Eu3Cu2Zn2P4 (P-3m1): calculated and measured properties

Lattice constant a: lab: 4.15 Å (diffraction) | calculated: GGA-PBEsol 4 Å
Lattice constant c: lab: 15.21 Å (diffraction) | calculated: GGA-PBEsol 14.74 Å
Volume: lab: 20.62 Å³/atom (diffraction) | calculated: r2SCAN meta-GGA 19.5 Å³/atom